Simulation summary

We ran HSE06+BSE on La3LuO6 (space group P3m1) (uniaxially strained by +2.4% along [0001]) (remark: doubtful) and found that its binding energy of the first direct exciton is 0.565 eV and its RI at 589 nm (incl. excitons) is 2.164.

In the lab, SrHfO3 (Pnma) shows a band gap of 6.1 eV (film, spectroscopic ellipsometry). When cubic SrHfO3 (space group Pm-3m) (at 10 gigapascals) is calculated with BLYP, the calculated direct gap E_g,dir is 4.144 eV.

We ran HSE06 on Ca3As2 (space group P-3m1) (remark: doubtful: it relaxed to a cell whose proportions differ from the given one's by over 8%) and found that its E_form is -1.27 eV per atom.

We ran PET-OMAD-S+D3(BJ) (machine-learned potential) on Hf3S3Se2Te (space group R3) and found that its wavenumber of the lowest-lying optical phonon at the Brillouin zone centre (negative if imaginary) is 64.75 1/cm.

When CaRhN (space group P4/mmm) is calculated with PBEsol, the density of states within about 0.2 eV of the Fermi energy is 0.456 states/eV per atom, the average v_F is 6.357 10⁵ m/s, the unscreened plasma energy averaged over polarisation directions is 5.831 eV, the in-plane Drude plasma frequency is 2.781 eV, the Drude ħω_p (c-axis component) is 9.303 eV and the direction-averaged ρλ is 10.29 10⁻¹⁶ Ω m².

When MgGaTlSe2Te2 (space group C2) is calculated with r2SCAN (remark: doubtful), the hole effective mass (harmonic mean over directions) is 0.197 m_0.

When CaInVF6 (space group P312) (uniaxially strained by -2.25% along [0001], zero transverse strain) is calculated with HSE06, the calculated energy band gap is 3.37 eV.

We ran PBEsol on BAlNP (space group Pmc2_1) and found that its average volume per atom is 10.6 A^3/atom.

We ran LDA on HfZrO4 (space group P2_1/m) and found that its average volume per atom is 11.2 A^3/atom.

When Hf2Mo (space group I4/mmm) is calculated with r2SCAN+SOC, the average volume per atom is 19.8 A^3/atom.

We ran LDA on AlB2P2Sb (space group P3m1) and found that its calculated energy band gap is 0.30 eV.

When Sr2Nb2S7 (space group Cmc21) is calculated with MACE-MPA-0 (machine-learned potential) (remark: doubtful: it relaxed to a cell whose proportions differ from the given one's by over 8%), the E_form is -1.26 eV per atom.

When ZrTiMn4 (space group F-43m) is calculated with PET-OMat-S (machine-learned potential), the bulk modulus is 165 GPa.

When Nb5Mn (space group Cmmm) is calculated with MACE-MPA-0 (machine-learned potential), the average volume per atom is 17.1 A^3/atom.

When NaP3 (space group I4/mcm) is calculated with r2SCAN+D3(BJ)-ATM (remark: doubtful), the static dielectric constant ε_0 is 16.5.

When CoAl5 (space group Pmmm) is calculated with PET-OMat-S (machine-learned potential), the isotropic shear modulus μ (Hill approximation) is 32.67 GPa, the polycrystalline Young's modulus (Hill) is 88.57 GPa, the Voigt-Reuss-Hill Poisson ratio ν_VRH is 0.355, the v_L (polycrystal) is 6.305 km s⁻¹, the v_t (polycrystal) is 2.987 km s⁻¹ and the Debye temperature from elastic constants is 408.9 K.

When MgV2I6 (space group C2/m) is calculated with r2SCAN+D3(BJ) (remark: without LO-TO splitting), the highest-frequency Γ mode without LO–TO splitting is 244 1/cm.

We ran PBEsol on SrReF6 (space group R-3) and found that its average volume per atom is 20.3 A^3/atom.

When InFeB2O6 (space group R-3) (uniaxially strained by -1% along [11-20]) is calculated with r2SCAN+rVV10 (remark: not the ground state), the magnetization M is 0.50 μB per atom.

When Cs4RbCuO2Se (space group P4/mmm) is calculated with HSE06, the average electron effective mass is 0.49 m_0.

When CsAlSi (space group P6_3/mmc) is calculated with PBEsol, the bulk modulus is 32 GPa.

When Ba2LaNbO6 (space group C2/m) (uniaxially strained by -2% along [100]) is calculated with PET-MAD-S 1.6 (machine-learned potential), the wavenumber of the lowest-lying optical phonon at the Brillouin zone centre (negative if imaginary) is 48.34 1/cm.

We ran r2SCAN on KAgZnSeS (space group P-1) and found that its wavenumber of the lowest-lying optical phonon at the Brillouin zone centre (negative if imaginary) is 25.44 1/cm, its one-third of the trace of the high-frequency dielectric tensor is 4.787 and its mean long-wavelength refractive index is 2.188.

When CaGeAs2O8 (space group C2/m) is calculated with MACE-MPA-0 (machine-learned potential), the E_form is -1.83 eV per atom.